Calculated properties

As measured, In0.75Ga0.25P (P63mc) has a band gap of 1.6 eV (nanostructure, 10 K, photoluminescence assigned to band-to-band emission).
Task: estimate the HSE06 result for Pb on the Ga site (Pb_Ga) in In₃GaP₄ in No. 115 (1-in-4 replacement).
Answer: calculated widest DOS gap near the Fermi level EF 0.726 eV and calculated electronic gap between occupied and empty levels 0.000 eV

Task: estimate the MS-PBEl result for a 2D form of Nb₂Mo₃S₇Se₃.
Answer: calculated widest DOS gap near the Fermi level EF 1.135 eV and calculated electronic gap between occupied and empty levels 0.218 eV